LDA predicts that WMoS4 [P-3m1] has a calculated VBM–CBM gap of 0.81 eV. As measured, WMoS4 (alloy, P63/mmc) has a band gap of 1.4 eV (photoluminescence at ambient conditions).